DFT results

MgCd2Zn2O5 (P1), -3% biaxial strain in the (001) plane, other dimensions held / DFT (PBEsol) (remark: doubtful: it relaxed to a cell whose proportions differ from the given one's by over 8%) / directional harmonic mean hole mass ⟨1/mh*⟩⁻¹ 0.409 m₀ / strain energy 21.79 meV/atom / mean in-plane stress (negative in compression) -8.953 GPa
C9H7N3OSe (P-1) / PBEsol+D3 (remark: doubtful) / directional harmonic mean hole mass ⟨1/mh*⟩⁻¹ 4.127 m₀
Nb2MoO8 (Cmm2) / MGGAC / directional harmonic mean hole mass ⟨1/mh*⟩⁻¹ 2.251 m₀
V2OH2F2 (C2/c), +2.4% shear deformation between [010] and [001] / r2SCAN+rVV10 (remark: doubtful) / directional harmonic mean hole mass ⟨1/mh*⟩⁻¹ 4.017 m₀
CsPbBr3 (P4/mbm), [001] axis strained uniaxially by -1% / DFT (r2SCAN) / directional harmonic mean hole mass ⟨1/mh*⟩⁻¹ 0.233 m₀ / strain energy 0.591 meV/atom / uniaxial stress (+ tensile, − compressive) -0.442 GPa; vs observed: unstrained CsPbBr3 (Pnma): hole mass = 0.26 m_e (angle-resolved photoelectron spectroscopy)
C2H8ClN5O (P-1), -4.5% uniaxial strain along [001], other dimensions held / r2SCAN+D4 / directional harmonic mean hole mass ⟨1/mh*⟩⁻¹ 3.983 m₀ / strain energy 3.425 meV/atom / uniaxial stress (+ tensile, − compressive) -2.850 GPa
C3H5N9 (P-1) / rVV10 (remark: doubtful) / directional harmonic mean hole mass ⟨1/mh*⟩⁻¹ 5.437 m₀
BaSrGe2Se4 (P2/m) / DFT (r2SCAN) (remark: doubtful) / directional harmonic mean hole mass ⟨1/mh*⟩⁻¹ 0.598 m₀
SrGeTe2 (P4/mmm), on the lattice of CaGeTe2 / DFT (PBEsol) (remark: doubtful) / directional harmonic mean hole mass ⟨1/mh*⟩⁻¹ 0.116 m₀
CsRb3P2Br10 (Pmm2), at 1 GPa / DFT (r2SCAN) / directional harmonic mean hole mass ⟨1/mh*⟩⁻¹ 1.593 m₀
C16H10ZnN4O2 (P-1), at 3 GPa / vdW-DF3-opt2 / directional harmonic mean hole mass ⟨1/mh*⟩⁻¹ 1.739 m₀
Cd2Mg5S4Se3 (R3m) / DFT (r2SCAN) / directional harmonic mean hole mass ⟨1/mh*⟩⁻¹ 0.523 m₀
CdHgS2 (Pna2_1), (001)-plane biaxial strain: +1.5% / r2SCAN+SOC / directional harmonic mean hole mass ⟨1/mh*⟩⁻¹ 0.306 m₀
Cs3SO4H (P-43m), [111] axis strained uniaxially by +1% / DFT (r2SCAN) / directional harmonic mean hole mass ⟨1/mh*⟩⁻¹ 0.583 m₀ / strain energy 0.108 meV/atom / uniaxial stress (+ tensile, − compressive) 0.266 GPa
Y4H11F (Cm) / DFT (r2SCAN) (remark: doubtful) / directional harmonic mean hole mass ⟨1/mh*⟩⁻¹ 0.233 m₀
NaYAg2Cl6 (R3), at 6 GPa / DFT (r2SCAN) (remark: doubtful) / directional harmonic mean hole mass ⟨1/mh*⟩⁻¹ 1.821 m₀
RbAgSiBr6 (P312) / rMS-RPBEl (remark: doubtful) / directional harmonic mean hole mass ⟨1/mh*⟩⁻¹ 4.796 m₀
Xe (Fm-3m) / mTASK (remark: doubtful) / directional harmonic mean hole mass ⟨1/mh*⟩⁻¹ 2.725 m₀
BaSc2HfO6 (P4/mmm) / mBJ (remark: doubtful) / directional harmonic mean hole mass ⟨1/mh*⟩⁻¹ 1.351 m₀
CuHgScTe3 (Cm) / DFT (r2SCAN) (remark: doubtful) / directional harmonic mean hole mass ⟨1/mh*⟩⁻¹ 0.420 m₀
GaAl3BP5 (R3m) / DFT (r2SCAN) / directional harmonic mean hole mass ⟨1/mh*⟩⁻¹ 0.314 m₀
SeO2 (P212121) / SCAN / directional harmonic mean hole mass ⟨1/mh*⟩⁻¹ 7.307 m₀
Ba2SnTe3 (C2/c), at 4.5 GPa / DFT (LDA) (remark: doubtful) / directional harmonic mean hole mass ⟨1/mh*⟩⁻¹ 0.416 m₀
PbAg2C2O6 (P-3) / DFT (LDA) / directional harmonic mean hole mass ⟨1/mh*⟩⁻¹ 3.685 m₀